## α-AlH$_3$
PBEsol on HSE06 bands with spin–orbit coupling results
direction-averaged μ$_e$ at 300 K: 659.6 cm2/V·s
in-plane (basal) electron mobility at 300 K: 462.6 cm2/V·s
electron mobility (∥ c, 300 K): 1054 cm2/V·s

## GaAlN2 in R-3m, +1% biaxial strain in the (11-20) plane
PBEsol on HSE06 bands with spin–orbit coupling results
direction-averaged μ$_e$ at 300 K: 514.9 cm2/V·s
average electron mobility in the strained plane at 300 K: 539.0 cm2/V·s
out-of-plane electron mobility at 300 K under in-plane strain: 466.7 cm2/V·s
experiment: Al0.5Ga0.5N (alloy, P63mc): electron mobility = 33.6 cm²/(V s) (film, doped, 1.4e+18 carriers per cm³, 295 K, Hall mobility, van der Pauw Hall effect)

## rock-salt CaSe in Fm$\bar{3}$m, cubic, under an applied pressure of 6 GPa
PBEsol on HSE06 bands with spin–orbit coupling results
direction-averaged μ$_e$ at 300 K: 119.5 cm2/V·s
directionally averaged hole mobility at 300 K: 75.08 cm2/V·s

## BAlN$_2$ in P3m1, trigonal
PBEsol on HSE06 bands with spin–orbit coupling results
direction-averaged μ$_e$ at 300 K: 136.7 cm2/V·s
in-plane (basal) electron mobility at 300 K: 97.36 cm2/V·s
electron mobility (∥ c, 300 K): 215.5 cm2/V·s

## LiC in Immm, orthorhombic, under biaxial strain of -0.8% in the (001) plane
PBEsol on HSE06 bands with spin–orbit coupling results
direction-averaged μ$_e$ at 300 K: 93.72 cm2/V·s
average electron mobility in the strained plane at 300 K: 85.84 cm2/V·s
out-of-plane electron mobility at 300 K under in-plane strain: 109.5 cm2/V·s

## zinc-blende ZnS, under biaxial strain of -2% in the (001) plane
PBEsol on HSE06 bands with spin–orbit coupling results
direction-averaged μ$_e$ at 300 K: 472.9 cm2/V·s
average electron mobility in the strained plane at 300 K: 469.6 cm2/V·s
out-of-plane electron mobility at 300 K under in-plane strain: 479.4 cm2/V·s
directionally averaged hole mobility at 300 K: 66.45 cm2/V·s
mean in-plane hole mobility at 300 K (plane of strain): 68.26 cm2/V·s
mobility of holes along the normal to the strained plane at T = 300 K: 62.84 cm2/V·s
experiment: unstrained ZnS (cubic, F-43m): hole mobility = 0.001 m²/(V s) (298 K); unstrained ZnS (sphalerite, F-43m): electron mobility = 180 cm²/(V s) (298 K)

## B3 AlSb, [110] axis strained uniaxially by +3%
PBEsol on HSE06 bands with spin–orbit coupling results
direction-averaged μ$_e$ at 300 K: 231.7 cm2/V·s
μ$_e$ along the stress axis at 300 K: 521.7 cm2/V·s
average electron mobility perpendicular to the stress at 300 K: 86.62 cm2/V·s
directionally averaged hole mobility at 300 K: 1025 cm2/V·s
μ$_p$ (∥ stress, 300 K): 490.0 cm2/V·s
μ$_p$ (⊥ stress, avg., 300 K): 1293 cm2/V·s
experiment: AlSb (F-43m): hole mobility = 450 cm²/(V s) (8.9e+14 carriers per cm³, 295 K, Hall mobility, room-temperature Hall measurement); unstrained AlSb (F-43m): electron mobility = 200 cm²/(V s) (298 K)

## SrGaGeH in P3m1, trigonal
PBEsol on HSE06 bands with spin–orbit coupling results
direction-averaged μ$_e$ at 300 K: 219.2 cm2/V·s
in-plane (basal) electron mobility at 300 K: 293.6 cm2/V·s
electron mobility (∥ c, 300 K): 70.41 cm2/V·s
average electron mobility in the strained plane at 300 K: 293.6 cm2/V·s
out-of-plane electron mobility at 300 K under in-plane strain: 70.41 cm2/V·s
directionally averaged hole mobility at 300 K: 357.7 cm2/V·s

## tetragonal rutile SnO$_2$, under an applied pressure of 4 GPa
PBEsol on HSE06 bands with spin–orbit coupling results
direction-averaged μ$_e$ at 300 K: 315.1 cm2/V·s
in-plane (basal) electron mobility at 300 K: 267.7 cm2/V·s
electron mobility (∥ c, 300 K): 410.0 cm2/V·s
experiment: SnO2 (P42/mnm) at ambient pressure: electron mobility = 260 cm²/(V s), electron mobility = 250 cm²/(V s) (bulk, approximate value)

## cubic BAs in F-43m, -2.4% biaxial strain in the (001) plane
PBEsol on HSE06 bands with spin–orbit coupling results
direction-averaged μ$_e$ at 300 K: 1653 cm2/V·s
average electron mobility in the strained plane at 300 K: 1330 cm2/V·s
out-of-plane electron mobility at 300 K under in-plane strain: 2300 cm2/V·s
directionally averaged hole mobility at 300 K: 5291 cm2/V·s
mean in-plane hole mobility at 300 K (plane of strain): 4994 cm2/V·s
mobility of holes along the normal to the strained plane at T = 300 K: 5884 cm2/V·s

## B3 BeS, under an applied pressure of 3 GPa
PBEsol on HSE06 bands with spin–orbit coupling results
direction-averaged μ$_e$ at 300 K: 678.7 cm2/V·s
directionally averaged hole mobility at 300 K: 184.1 cm2/V·s

## ZnSiN2 in R-3m, +3% uniaxial strain along [1-100]
PBEsol on HSE06 bands with spin–orbit coupling results
remark: doubtful
direction-averaged μ$_e$ at 300 K: 123.3 cm2/V·s
μ$_e$ along the stress axis at 300 K: 131.7 cm2/V·s
average electron mobility perpendicular to the stress at 300 K: 119.1 cm2/V·s

## MoSi2-type OsAl$_2$
PBEsol on HSE06 bands with spin–orbit coupling results
direction-averaged μ$_e$ at 300 K: 107.2 cm2/V·s
in-plane (basal) electron mobility at 300 K: 99.10 cm2/V·s
electron mobility (∥ c, 300 K): 123.4 cm2/V·s
average electron mobility in the strained plane at 300 K: 111.2 cm2/V·s
out-of-plane electron mobility at 300 K under in-plane strain: 99.10 cm2/V·s

## BeTe in F$\bar{4}$3m, cubic, [111] axis strained uniaxially by +1%
PBEsol on HSE06 bands with spin–orbit coupling results
direction-averaged μ$_e$ at 300 K: 427.6 cm2/V·s
μ$_e$ along the stress axis at 300 K: 460.2 cm2/V·s
average electron mobility perpendicular to the stress at 300 K: 411.3 cm2/V·s
directionally averaged hole mobility at 300 K: 764.9 cm2/V·s
μ$_p$ (∥ stress, 300 K): 388.8 cm2/V·s
μ$_p$ (⊥ stress, avg., 300 K): 952.9 cm2/V·s
experiment: unstrained BeTe (zincblende, F-43m): hole mobility = 20 cm²/(V s) (298 K)

## ordered Ga$_{0.25}$Al$_{0.75}$N in P$\bar{4}$m2, tetragonal, [001] axis strained uniaxially by +2%
PBEsol on HSE06 bands with spin–orbit coupling results
direction-averaged μ$_e$ at 300 K: 550.1 cm2/V·s
μ$_e$ along the stress axis at 300 K: 648.2 cm2/V·s
average electron mobility perpendicular to the stress at 300 K: 501.1 cm2/V·s
directionally averaged hole mobility at 300 K: 36.83 cm2/V·s
μ$_p$ (∥ stress, 300 K): 22.38 cm2/V·s
μ$_p$ (⊥ stress, avg., 300 K): 44.06 cm2/V·s
experiment: Ga0.25Al0.75N (alloy, P63mc): electron mobility = 23.3 cm²/(V s) (film, 8.1e+18 carriers per cm³, n-type, Si-doped)

## zinc-blende GaSb in F$\bar{4}$3m, cubic, under biaxial strain of -1.2% in the (001) plane
PBEsol on HSE06 bands with spin–orbit coupling results
direction-averaged μ$_e$ at 300 K: 15390 cm2/V·s
average electron mobility in the strained plane at 300 K: 15740 cm2/V·s
out-of-plane electron mobility at 300 K under in-plane strain: 14700 cm2/V·s
directionally averaged hole mobility at 300 K: 2011 cm2/V·s
mean in-plane hole mobility at 300 K (plane of strain): 2349 cm2/V·s
mobility of holes along the normal to the strained plane at T = 300 K: 1337 cm2/V·s
experiment: GaSb (zincblende, F-43m): hole mobility = 880 cm²/(V s) (1e+17 carriers per cm³, 300 K); unstrained GaSb (F-43m): electron mobility = 0.5 m²/(V s) (300 K, pure)